Simulation summary

Fe3Zn [R-3m] | PET-OMat-S (machine-learned potential) | cell volume per atom 11.2 Å³ per atom
ordered Ta0.5Nb0.5Mo [Pmmm], under biaxial strain of -1% in the (010) plane | GGA-PBEsol | cell volume per atom 16.2 Å³ per atom
IrGa [Pnma] | PET-OMAD-S (machine-learned potential) | cell volume per atom 14.8 Å³ per atom [lab value: IrGa (Pm-3m): volume 13.55 Å³/atom (diffraction)]
Na2CdGeSe3Te [Cm] | MACE-MPA-0 (machine-learned potential) | cell volume per atom 29.3 Å³ per atom
MnGaB [Cmmm] | GGA-PBEsol | cell volume per atom 10.7 Å³ per atom
Ti2Nb2B3 [R-3m] | GGA-PBEsol | cell volume per atom 12.7 Å³ per atom
MnPtNiGa [F-43m], under 8 GPa | GGA-PBEsol | cell volume per atom 12.7 Å³ per atom
AuZn5 [P2_1/m], under biaxial strain of -2.25% in the (010) plane | PET-OMat-S (machine-learned potential) | cell volume per atom 15.4 Å³ per atom
L12 PdCu3 [Pm-3m], -2% uniaxial strain along [111] | PET-OMat-S (machine-learned potential) | cell volume per atom 12.7 Å³ per atom [lab value: unstrained PdCu3 (Pm-3m): volume 12.56 Å³/atom (diffraction)]
PtPd7 [Cmmm], uniaxial [001] strain of +1.5% | GFN1-xTB (tight binding) | cell volume per atom 16.0 Å³ per atom
Hg3Be2S5 [R3m] | r²SCAN | cell volume per atom 21.0 Å³ per atom
WTi2Si2C5 [R3m], at 5 GPa | PET-OMAD-S (machine-learned potential) | cell volume per atom 11.6 Å³ per atom
ZrTiCoSi2 [I-4m2] | r²SCAN | cell volume per atom 15.4 Å³ per atom
Al3S4 [P-43m] | r²SCAN | cell volume per atom 20.1 Å³ per atom
A15 V3Au | BEEF-vdW | cell volume per atom 14.5 Å³ per atom [lab value: V3Au (Pm-3m): volume 15.57 Å³/atom (diffraction)]
GdCoPbSi2 [Fmm2] | GGA-PBEsol | cell volume per atom 18.4 Å³ per atom
TiPd5Si [P4/mmm] | r²SCAN | cell volume per atom 14.9 Å³ per atom
Sc4SeTe2 [R-3m] | PET-OMat-S (machine-learned potential) | cell volume per atom 24.6 Å³ per atom
BaMoWO6 [P312] | GGA-PBEsol | cell volume per atom 15.2 Å³ per atom
ThTlLiSe3 [Cmcm] | r²SCAN | cell volume per atom 28.6 Å³ per atom
Hf4MnCu [P4/mmm], uniaxial [100] strain of +0.5% | PET-OMat-S (machine-learned potential) | cell volume per atom 18.3 Å³ per atom
LaPd3B [Pm-3m] | GGA-PBEsol (remark: doubtful) | cell volume per atom 16.4 Å³ per atom [lab value: volume 15.13 Å³/atom (diffraction)]
ScIrSi3 [I4mm] | GGA-PBEsol | cell volume per atom 16.1 Å³ per atom
Pb4SnS3Se2 [I4/mmm], under 1 GPa | GGA-PBEsol | cell volume per atom 25.9 Å³ per atom